Crystal  Space group  Case  experimental value  Theory  Remark  Result
rhombohedral Ba2BiO6Ta  -  +2% biaxial strain in the (10-10) plane  Ba2BiO6Ta (R-3): band gap 3.2 eV (film, 40 nm, optical absorption)  BLYP  doubtful: the cells may differ in a second way, such as a distortion that only some of them made, so their differences needn't come from the stated change  calculated direct gap Eg,dir 2.546 eV
MgNScTi2  P4/mmm, No. 123  -  -  LDA  -  density of states within about 0.2 eV of the Fermi energy 0.598 states/eV per atom
Au3Bi2CsRb2  R-3m, No. 166  -  -  r²SCAN  -  one-third of the trace of the high-frequency dielectric tensor 8.601; zero-frequency electronic refractive index (directional average) 2.933
Ag2AlInS2Se2  P1, No. 1  -  -  GW (G0W0 from PBEsol)  -  calculated bandgap energy 1.70 eV
ZnInAsSe  R3m  -  -  PBEsol  without LO-TO splitting  highest optical phonon frequency at Γ 232 cm⁻¹
In3Ga3As2Sb4  Pmm2  -  -  PBEsol  -  bulk elastic modulus 51 GPa
Mg2SeTe3Zn2  R3m, No. 160  -2% uniaxial strain along [11-20]  -  PET-MAD-S 1.6 (machine-learned potential)  -  lowest ω_opt(Γ) (< 0 if imaginary) 30.91 cm⁻¹
B5N3P2  Imm2, No. 44  -  -  LDA  doubtful: it includes the strain energy of another functional's geometry  E_f -0.91 eV/atom
Br2Cl3IPb3  R3, No. 146  -  -  HSE06  doubtful: it includes the strain energy of another functional's geometry  enthalpy of mixing ΔH_mix from the P3m1 end members PbClI and PbClBr 1.069 meV/atom
K2NiF4-type Ca2SiO4  I4/mmm  +2% biaxial strain in the (100) plane  unstrained Ca2SiO4 (P21/c): volume 12.37 Å³/atom (diffraction)  MACE-MPA-0 (machine-learned potential)  -  mean atomic volume 11.2 Å³ per atom
AsMg4P2Rb  P4/mmm, No. 123  +1.2% uniaxial strain along [100]  -  LDA  -  lowest ω_opt(Γ) (< 0 if imaginary) 35.34 cm⁻¹
orthorhombic CoSe2  Pnnm, No. 58  -  -  PBEsol  -  density of states within about 0.2 eV of the Fermi energy 0.833 states/eV per atom; GH 62.35 GPa; Young's modulus (Voigt–Reuss–Hill average) 160.9 GPa; isotropic Poisson ratio (VRH) 0.291; speed of sound (longitudinal, polycrystalline) 5.379 km s⁻¹; transverse elastic wave velocity in the polycrystal 2.922 km s⁻¹
IO6PtRb  P312, No. 149  -  -  PBEsol  doubtful  me* 1.18 m₀
Zr2S  P63/mmc  -1.5% uniaxial strain along [0001]  -  PBEsol  -  density of states within about 0.2 eV of the Fermi energy 0.393 states/eV per atom; energy relative to the unstrained structure 2.918 meV/atom; longitudinal stress in uniaxial tension (+) or compression (−) -3.305 GPa
Au3Ca2  P-3m1, No. 164  -  -  PET-MAD-S 1.6 (machine-learned potential)  -  mean atomic volume 25.4 Å³ per atom
GeO4Sn  Pnc2, No. 30  -  -  PBEsol  -  lowest ω_opt(Γ) (< 0 if imaginary) 149.3 cm⁻¹; lattice thermal conductivity at room temperature, averaged over x, y and z 11.20 W/(m·K); directionally averaged lattice thermal conductivity at room temperature without isotope scattering 11.41 W/(m·K)
AgCuSnY2  Amm2, No. 38  at 6 GPa  -  r²SCAN  -  density of states within about 0.2 eV of the Fermi energy 0.659 states/eV per atom
Nb5Zn  Cmmm  -  -  PET-OMAD-S (machine-learned potential)  -  GH 40.28 GPa; Young's modulus (Voigt–Reuss–Hill average) 110.8 GPa; maximum zone-centre phonon frequency ω_max of the modelled cell 215.7 cm⁻¹; isotropic Poisson ratio (VRH) 0.375; speed of sound (longitudinal, polycrystalline) 4.821 km s⁻¹; transverse elastic wave velocity in the polycrystal 2.154 km s⁻¹
TiV2RuN4  P-3m1  -  -  r²SCAN+SOC  -  E_f -0.93 eV/atom
BaSnTe  P-6m2, No. 187  -  -  PBEsol  without LO-TO splitting  highest optical phonon frequency at Γ 93 cm⁻¹
InGaSTe2  Cc  -0.5% biaxial strain in the (001) plane  -  PBEsol  -  energy relative to the unstrained structure 0.276 meV/atom; ⟨σ∥⟩ (tension positive) -0.297 GPa
MgMnO2  P4/mmm  -  -  PET-OMat-S (machine-learned potential)  not the ground state  θD from the mean sound velocity 635.2 K
Hg5Se7Zn2  I-4m2, No. 119  -  -  r²SCAN  -  ρ 7.290 g/cm³; mean distance to the closest neighbouring atom 2.588 Å; lattice constant a 4.242 Å; lattice parameter c 42.70 Å; average Se-site bond length (4 nearest neighbors) 2.615 Å
Mg2CdZnSe2S2  Cm  -  -  vdW-DF3-opt1  -  enthalpy of mixing ΔH_mix from the Cm end members Mg2CdZnSe4 and Mg2CdZnS4 3.071 meV/atom
MoV5  P-3m1, No. 164  -1.2% biaxial strain in the (0001) plane  -  r²SCAN  -  lattice constant a 4.201 Å; lattice parameter c 5.315 Å; ρ 7.167 g/cm³; mean distance to the closest neighbouring atom 2.568 Å; shortest V–X distance (X in the first shell) 2.558 Å; longest center-to-vertex distance in the V coordination polyhedron 3.047 Å
AlSbO4  P3121  -  -  r²SCAN  -  E_f -2.06 eV/atom
N5Ti4  I4/m, No. 87  -  -  PBEsol  without LO-TO splitting  highest optical phonon frequency at Γ 635 cm⁻¹
IrNbTaTi  F-43m, No. 216  -1.5% biaxial strain in the (001) plane  -  HSE06  -  lowest ω_opt(Γ) (< 0 if imaginary) 159.0 cm⁻¹
zinc-blende BrCu  -  at 2 GPa  BrCu (cubic (Td), F-43m) at ambient pressure: band gap 3.08 eV (single crystal, direct)  DD-r²SCANH  doubtful: differences from other cells or methods may come from unequal k-meshes, smearings or other settings  calculated bandgap energy 1.97 eV
Be3CdTe4  P-43m, No. 215  -  -  HSE06  -  calculated bandgap energy 2.69 eV
AlGaSe3  Cc, No. 9  -  -  WC  doubtful: it includes the strain energy of another functional's geometry  E_f -0.68 eV/atom
BaSr3S4  P4/mmm  -  -  LDA  -  bulk elastic modulus 56 GPa